Simulation summary

Calculations on ordered Si0.375Ge0.625 in No. 160 (under biaxial strain of -1.5% in the (0001) plane) with evGW0@r2SCAN yield a theoretical minimum direct band gap of 1.671 eV.

With HSE06+D3, we obtain for C10H6Cl2N2S2 in No. 2 (at p = 1 GPa) a theoretical minimum direct band gap of 3.384 eV.

Calculations on BGaP2 in No. 156 (under biaxial strain of -1.6% in the (11-20) plane) with M08-HX yield a theoretical minimum direct band gap of 3.446 eV.

Calculations on orthorhombic CaO3Zr in No. 62 with B3PW91 yield a theoretical minimum direct band gap of 5.963 eV.

Calculations on C5H12Cl2N4OZn in P-1 (at 6 GPa) with DD-PBE0 yield a theoretical minimum direct band gap of 7.027 eV.

Calculations on Ar in Fm-3m (at 4 GPa) with HSE06+D3 yield a theoretical minimum direct band gap of 10.86 eV, an arithmetic mean of the Voigt and Reuss shear moduli of 7.02 GPa, a modulus of elasticity (Hill average) of 19.12 GPa, a C11 of 27.54 GPa, a C12 of 20.70 GPa and a C44 of 11.33 GPa. Experimentally, Ar (fcc, Fm-3m) at ambient pressure has a band gap of 14.2 eV. Experimentally, Ar (solid, Fm-3m) at ambient pressure has a shear modulus of 1 GPa (76.8 K, Hill average of single-crystal elastic constants) and a Young's modulus of 2.6 GPa (76.8 K, Hill average of single-crystal elastic constants).

Calculations on BeS3Se2Zn4 in No. 160 with CAM-B3LYP yield a theoretical minimum direct band gap of 5.412 eV.

With HSE06, we obtain for CdHgTe8Zn6 in No. 8 a theoretical minimum direct band gap of 1.518 eV.

Calculations on C2H7N3Se2 in No. 2 with HSE06+D3 yield a theoretical minimum direct band gap of 2.057 eV.

With HSE06, we obtain for P2SnZn in No. 39 a theoretical minimum direct band gap of 1.310 eV. When P2SnZn (I-42d) is measured, the band gap is 1.45 eV (298 K).

With DD-r2SCANH, we obtain for BiCl4Cu2S2Sb in No. 38 a theoretical minimum direct band gap of 1.352 eV and a median photon energy of the optical transitions of 5.707 eV.

Calculations on C6F6 in No. 14 with HSE06+D3 yield a theoretical minimum direct band gap of 4.781 eV and a directional harmonic mean hole mass ⟨1/mh*⟩⁻¹ of 4.411 mₑ.

With vdW-DF2, we obtain for C10O10Tc2 in No. 15 a theoretical minimum direct band gap of 2.752 eV.

Calculations on Ba3SSi in No. 74 with HSE06 yield a theoretical minimum direct band gap of 0.855 eV and a directional harmonic mean hole mass ⟨1/mh*⟩⁻¹ of 0.725 mₑ.

With rMS-RPBEl, we obtain for B4CCl6O in No. 160 (under +4.5% shear between [0001] and [11-20]) a theoretical minimum direct band gap of 4.551 eV.

Calculations on AsO8Sc2V in No. 38 (under biaxial strain of +2.25% in the (001) plane) with HSE06 yield a theoretical minimum direct band gap of 4.962 eV, a median photon energy of the optical transitions of 9.533 eV and a ⟨σ∥⟩ (tension positive) of 4.112 GPa.

With PBE0, we obtain for BiISe in No. 11 a theoretical minimum direct band gap of 2.796 eV and a median photon energy of the optical transitions of 4.977 eV. Experiment gives BiISe (Pnma) a smallest direct gap of 1.39 eV (film, room-temperature photoluminescence peak).

With DD-PBE0, we obtain for monoclinic benzene (C6H6) (under biaxial strain of +1.5% in the (001) plane) a theoretical minimum direct band gap of 7.128 eV.

Calculations on FHHgO in No. 31 (keeping the HCdOF lattice) with SCAN0 yield a theoretical minimum direct band gap of 2.601 eV.

With DD-RSH-CAM, we obtain for Ruddlesden-Popper Ba2O4Zr in No. 139 (under +1.5% shear between [001] and [100]) a theoretical minimum direct band gap of 6.074 eV.

Calculations on Cs2YScO4 in P-3m1 with GGA-PBEsol yield a theoretical minimum direct band gap of 2.914 eV.

With r²SCAN, we obtain for GeMgN4Sc2 in No. 121 (-1% uniaxial strain parallel to [100]) a theoretical minimum direct band gap of 3.519 eV.

Calculations on Rb8AgAuBr6 in Immm with HSE06 yield a theoretical minimum direct band gap of 2.781 eV.

Calculations on C34H26 in P-1 (at 1.5 GPa) with HSE06+D3(BJ) yield a theoretical minimum direct band gap of 2.522 eV.

Calculations on BaZnO2 in P3121 (+2% uniaxial strain along [0001], other dimensions held) with r2SCANh yield a theoretical minimum direct band gap of 3.600 eV.

With TM, we obtain for IrSbTe in P213 (+2% biaxial strain in the (111) plane, other dimensions held) a theoretical minimum direct band gap of 1.127 eV.

With HSE12+SOC, we obtain for LiMg2AlSe4 in I-4 a theoretical minimum direct band gap of 3.855 eV, a directional harmonic mean hole mass ⟨1/mh*⟩⁻¹ of 0.658 mₑ, an arithmetic mean of the Voigt and Reuss shear moduli of 19.20 GPa, a modulus of elasticity (Hill average) of 50.55 GPa, a C11 of 61.88 GPa and a C12 of 39.24 GPa.

Calculations on Hg3Mg2S6Zn in No. 156 (at p = 1 GPa) with r2SCAN0 yield a theoretical minimum direct band gap of 2.397 eV.

With PBEsol+D3, we obtain for Ge2Se8SiSn in No. 81 (under biaxial strain of -1% in the (100) plane) a theoretical minimum direct band gap of 1.708 eV.

Calculations on CdMg2S4Zn in No. 8 with GLLB-SC yield a theoretical minimum direct band gap of 3.797 eV.

With sX-LDA, we obtain for Ac2MgO4 in No. 139 a theoretical minimum direct band gap of 3.798 eV.

Calculations on LaHfPO6 in P312 with r²SCAN yield a theoretical minimum direct band gap of 3.896 eV.